Compound & Symmetry & Case & Theory & Result & expt. \\
\hline
Cu$_3$PSe$_4$ & No. 215 & (001) in-plane biaxial strain of -0.5% & SevenNet-l3i5 (machine-learned potential) & min. optical phonon freq. at Γ (imag. as negative) 37.28 cm-1 & - \\
Sr$_2$LaCu & No. 99 & - & PET-OMat-S (machine-learned potential) & min. optical phonon freq. at Γ (imag. as negative) 48.68 cm-1 & - \\
Lu$_2$Pt$_2$Al & No. 71 & fixed Lu$_2$Ni$_2$Al cell & SevenNet-l3i5 (machine-learned potential) & min. optical phonon freq. at Γ (imag. as negative) 57.67 cm-1 & - \\
Cu3Au-type VIr$_3$ & - & under uniaxial strain of -1.5% in the [001] direction & DFT (r2SCAN) & min. optical phonon freq. at Γ (imag. as negative) 117.6 cm-1 & - \\
NbPd & No. 51 & fixed VPd cell & DFT-PBEsol & min. optical phonon freq. at Γ (imag. as negative) 111.1 cm-1 & - \\
Au$_2$In$_3$Ag & No. 115 & - & hybrid DFT (HSE06) & min. optical phonon freq. at Γ (imag. as negative) 45.88 cm-1 & - \\
Cu$_6$SnWSe$_4$S$_4$ & No. 44 & (010) in-plane biaxial strain of +2.4% & DFT-PBEsol & min. optical phonon freq. at Γ (imag. as negative) 49.66 cm-1 & - \\
2H-WS$_2$ & - & external pressure of 4 GPa & r²SCAN+D3(BJ) & min. optical phonon freq. at Γ (imag. as negative) 36.73 cm-1; κ$_l$,avg (300 K) 141.0 W/mK; in-plane (⊥ c) lattice thermal conductivity at 300 K 206.0 W/mK; phonon thermal conductivity along the c-axis at 300 K 11.01 W/mK; average κ$_L$ at 300 K (isotopically pure) 202.0 W/mK & WS2 (P63/mmc) at ambient pressure: thermal conductivity = 53 W/(m K) (bilayer), thermal conductivity = 124 W/(m K) (in the basal plane, 295 K), thermal conductivity = 2.9 W/(m K) (along c, 295 K, frequency-domain thermoreflectance) \\